First-principles data

intermetallic TaGa2Al, thin film exposing the (100) face, about 8 Å thick, with Sn for the outermost Al by optB86b-vdW → vacuum work function 4.46 eV
hcp Y [P63/mmc], (10-10) surface, 18.7 Å film by rVV10 → vacuum work function 3.49 eV [measured: Y (P63/mmc): work function 3.1 eV (photoelectric measurement)]
Ag, thin film exposing the (0001) face, about 10 Å thick, with Al for the outermost Ag by PBE → vacuum work function 3.96 eV
tantalum molybdenum selenide TaMoSe4, Bi replacing Ta in a sheet, 16.7% Bi by RPBE → vacuum work function 5.21 eV
Co1 Ge1 Ru1 Si1, thin film exposing the (100) face, about 14 Å thick (on the ordered crystal's own axes), with Pd for the outermost Ge by PBEsol → vacuum work function 4.50 eV
K, thin film exposing the (001) face, about 8 Å thick, with Pb for the outermost K by rSCAN → vacuum work function 4.50 eV
rock-salt TiN [Fm-3m], (001) surface, 19.1 Å film by PBE → vacuum work function 2.92 eV [measured: TiN (Fm-3m): work function 4.6 eV]
InBi [P4/nmm], (100) surface, 12.2 Å film by PBE → vacuum work function 4.00 eV